Calculated properties

orthorhombic SnS (space group Pnma, orthorhombic) by r2SCAN → cell volume per atom 25.5 Å³ per atom [measured: volume 24.19 Å³/atom (diffraction)]
FeTaO4 (space group I-4m2, tetragonal), (001)-plane biaxial strain: -3.6% by PBEsol+SOC → maximum local spin moment 3.685 Bohr magnetons, maximum magnitude of the site-projected orbital moment 0.024 Bohr magnetons [measured: unstrained FeTaO4 (P42/mnm): ordered moment 2.96 μB (for Fe, 77 K)]
ZrSe5 (space group Cmcm, orthorhombic), uniaxial strain ∥ [001]: -0.8% by r2SCAN+D3(BJ)-ATM → cell volume per atom 26.3 Å³ per atom
ZnCuAl (space group Ama2, orthorhombic) by r2SCAN+SOC → cell volume per atom 13.4 Å³ per atom
L12 MnPt3, (111)-plane biaxial strain: +2% by r2SCAN → lattice parameter a 3.942 Å, volumetric mass density 17.37 g/cm3, mean nearest-neighbour distance 2.755 Å, shortest Mn nearest-neighbour distance 2.755 Å, longest Mn–X distance (X = first-shell neighbor) 2.820 Å, relative change in the (111) interplanar spacing -1.526 % [measured: unstrained MnPt3 (cP4, Pm-3m): a = 3.9 Å]
AlB2-type YB2 (space group P6/mmm) by r2SCAN+D3(BJ)-ATM → heat of formation -0.66 eV per atom
Ag2ZnCl4 (space group I-4, tetragonal) by PET-OMAD-S (machine-learned potential) → shear modulus (VRH average) 5.25 GPa, aggregate Young's modulus Y (VRH) 13.92 GPa, single-crystal elastic constant C11 21.31 GPa, single-crystal elastic constant C12 16.13 GPa, single-crystal elastic constant C13 9.49 GPa, single-crystal elastic constant C33 13.73 GPa
Si2CGe (space group P-4m2, tetragonal), P = 10 GPa by r2SCAN → cell volume per atom 14.0 Å³ per atom
Ba4PtP (space group P2/m) by PBEsol → cell volume per atom 45.6 Å³ per atom
LaY3Pd4O10 (space group Pm), +2.4% biaxial strain in the (001) plane, other dimensions held by PBEsol (remark: doubtful) → mean clamped-ion dielectric constant 7.575, zero-frequency electronic refractive index (directional average) 2.752
LiZrNO (space group Pmmn, orthorhombic) by r2SCAN → electron band mass 0.71 mₑ
CdAl4P4Te (space group R3m, rhombohedral), uniaxial [11-20] strain of +2%, laterally clamped by r2SCAN → ΔE vs. the undeformed cell 3.802 meV/atom, uniaxial stress (tension positive) 2.629 GPa
LiSrAs (space group P-6m2, hexagonal), keeping the LiBaAs lattice by PBEsol → lowest q = 0 optical phonon frequency ν_opt (minus sign if imaginary) 58.88 cm⁻¹
FrCsAgTlCl6 (space group F-43m, cubic) by PBEsol → shear modulus (VRH average) 11.49 GPa, aggregate Young's modulus Y (VRH) 30.89 GPa, single-crystal elastic constant C11 49.26 GPa, single-crystal elastic constant C12 24.94 GPa, single-crystal elastic constant C44 11.06 GPa, Voigt-Reuss-Hill Poisson ratio ν_VRH 0.344
ScAsO3 (space group R3m, rhombohedral) by LDA → single-crystal elastic constant C13 61.75 GPa, single-crystal elastic constant C33 98.84 GPa, single-crystal elastic constant C44 25.21 GPa, Voigt-Reuss-Hill Poisson ratio ν_VRH 0.349, isotropic aggregate V_P 5.943 km/s, polycrystalline transverse sound velocity 2.865 km/s
CdZn3STe3 (space group Amm2) by HISS → calculated band gap 2.02 eV
V8Ni3Pd (space group C2/m, monoclinic) by PBEsol → isotropic aggregate V_P 6.304 km/s, polycrystalline transverse sound velocity 3.010 km/s, θ_D^el 436.3 K
Zn3HgW2O8 (space group P1, triclinic) by PBEsol → bulk elastic modulus 81 GPa
BaMg2O3 (space group Immm, orthorhombic), (100)-plane biaxial strain: -0.8% by PBEsol → ΔE vs. the undeformed cell 1.056 meV/atom, mean in-plane stress σ_∥ (positive = tensile) -1.447 GPa
PdFeOTe (space group P4/nmm), at 1.5 GPa by HSE06 → density of states within about 0.2 eV of the Fermi energy 0.325 states/eV per atom, spin polarization P close to the Fermi level -0.14 %, maximum local spin moment 3.713 Bohr magnetons
Ag8Ga (space group I4/mmm, tetragonal) by r2SCAN+rVV10 → density of states within about 0.2 eV of the Fermi energy 0.267 states/eV per atom
HfS2 (space group R-3m, rhombohedral), uniaxial strain ∥ [0001]: -0.5% by rev-vdW-DF2 → calculated minimum vertical band gap 1.921 eV
AlIn2GaO4F4 (space group Cm, monoclinic) by PBEsol (remark: doubtful) → hole effective mass (harmonic mean over directions) 5.427 mₑ
CrFe4Pd (space group F-43m, cubic) by r2SCAN → heat of formation 0.24 eV per atom
GaSc2Al2N5 (space group C2) by PET-MAD-S 1.6 (machine-learned potential) → polycrystalline transverse sound velocity 4.396 km/s, θ_D^el 637.1 K
TaNbN (space group P-3m1) by PBEsol → heat of formation -0.95 eV per atom
CsTlO2 (space group R3m, rhombohedral) by SOGGA → electron band mass 0.30 mₑ
ZnAl2Se4 (space group I-42m, tetragonal) by LDA → ΔE (vs. P-42m phase) -0.37 meV/atom
CrCu3TeSe3 (space group R3m, rhombohedral) by MACE-MPA-0 (machine-learned potential) → bulk elastic modulus 25 GPa
Rb2TiF4Cl2 (space group C2/m, monoclinic) by HSE06 (remark: without LO-TO splitting) → ω_max(Γ) 602 cm⁻¹
Rb4AuCl3 (space group Pm-3m, cubic) by PET-MAD-S 1.6 (machine-learned potential) → cell volume per atom 37.5 Å³ per atom
Ba2La2InGa3Al4 (space group I4mm) by SG4 → heat of formation -0.40 eV per atom